DFT results

GW (G₀W₀@r2SCAN) run on BaWSe4 (I41/a) finished: theoretical VBM–CBM gap = 2.14 eV
N12 run on MgTiIrIn (F-43m) finished: theoretical minimum vertical band gap = 1.117 eV
OFR2 run on Ti2TaC2 (C2/c) finished: DOS near E_F (about ±0.2 eV) = 0.461 states/eV per atom
hybrid DFT (HSE06) run on SrCO3 (R3m) finished: average volume per atom = 13.1 A^3/atom; vs experiment: SrCO3 (Pnma): volume = 12.84 Å³/atom (diffraction)
optB88-vdW run on Hf4AsC2S (P-6m2) finished: enthalpy of formation = -1.27 eV/atom
DFT (r2SCAN) run on Hf3ON (R3m) finished: ρλ along the c-axis = 8.338 10⁻¹⁶ Ω m²
PET-MAD-S 1.6+D3(BJ) (machine-learned potential) run on MgCdZn2Te4 (I-42m) (remark: without LO-TO splitting) finished: highest optical phonon frequency at Γ = 281 cm-1
WC run on Ir2RhCu (Pmm2), on the lattice of Ir2RhPt finished: DOS near E_F (about ±0.2 eV) = 1.140 states/eV per atom, Fermi-surface average of v_F = 3.176 10⁵ m/s
GFN1-xTB (tight binding) run on In2PAs (R3m), (0001) in-plane biaxial strain of +3% finished: strain energy E_s = 14.75 meV per atom, mean biaxial stress (tension positive) = 2.843 GPa
DFT-PBEsol run on Sc2YN3 (Cmcm) finished: enthalpy of formation = -1.93 eV/atom
DFT-PBEsol run on Rh2Al2Sn (P-3m1) finished: bulk elastic modulus = 157 GPa
PET-OMat-S (machine-learned potential) run on Ni2Cu2Al (I4/mmm), (001) in-plane biaxial strain of +2% finished: average volume per atom = 11.7 A^3/atom
HSE12s run on SrZrCo2 (P4/mmm) (remark: doubtful) finished: average volume per atom = 21.9 A^3/atom
DFT (r2SCAN) run on In3GaAsBi3 (R3m) (remark: metallic, and in good metals electrons carry most of the heat; the lattice part leaves out scattering by electrons, so may be too high) finished: wavenumber of the lowest-lying optical phonon at the Brillouin zone centre (negative if imaginary) = 22.32 cm-1, isotropic average of the lattice thermal conductivity tensor at room temperature = 4.156 W/m·K, lattice thermal conductivity perpendicular to the c axis at room temperature = 4.659 W/m·K, average lattice thermal conductivity of the isotopically pure crystal at room temperature = 4.162 W/m·K
DFT (r2SCAN) run on Cs2HgS2 (I4/mmm) finished: wavenumber of the lowest-lying optical phonon at the Brillouin zone centre (negative if imaginary) = 18.18 cm-1, isotropic average of the lattice thermal conductivity tensor at room temperature = 1.153 W/m·K, lattice thermal conductivity perpendicular to the c axis at room temperature = 1.150 W/m·K, lattice contribution to the c-axis thermal conductivity at room temperature = 1.157 W/m·K, average lattice thermal conductivity of the isotopically pure crystal at room temperature = 1.154 W/m·K
TM run on In3Li (Pm-3m) finished: average volume per atom = 21.9 A^3/atom
WC run on GePb3 (I-42d) finished: theoretical VBM–CBM gap = 0.00 eV
DFT (r2SCAN) run on GaB2N2P (I-4m2), (001) in-plane biaxial strain of +1.2% finished: wavenumber of the lowest-lying optical phonon at the Brillouin zone centre (negative if imaginary) = 194.9 cm-1
hybrid DFT (HSE06) run on VZnGa2 (P4/mmm) finished: wavenumber of the lowest-lying optical phonon at the Brillouin zone centre (negative if imaginary) = 140.3 cm-1
r2SCAN+D3(BJ)-ATM run on ZrSe2I2 (C2/m), +1% biaxial strain in the (001) plane finished: average volume per atom = 33.6 A^3/atom
DFT (r2SCAN) run on KLaSn2O6 (Imm2) finished: hole effective mass (harmonic mean over directions) = 1.649 m0
DFT-PBEsol run on Sc6Se3TeO2 (C2/m) finished: longitudinal sound speed in the polycrystalline material = 5.601 km/s, transverse elastic wave velocity in the polycrystal = 3.100 km/s, Debye temperature Θ_D from the average sound velocity = 396.7 K
HSEsol run on CuCdAs (P6_3mc) finished: single-crystal elastic constant C33 = 105.2 GPa, single-crystal elastic constant C44 = 11.94 GPa, Poisson's ratio from the Hill-averaged bulk and shear moduli = 0.348, longitudinal sound speed in the polycrystalline material = 3.880 km/s, transverse elastic wave velocity in the polycrystal = 1.875 km/s, Debye temperature Θ_D from the average sound velocity = 230.2 K
MACE-MPA-0 (machine-learned potential) run on La6Sc2SO (Fm-3m) finished: enthalpy of formation = -0.91 eV/atom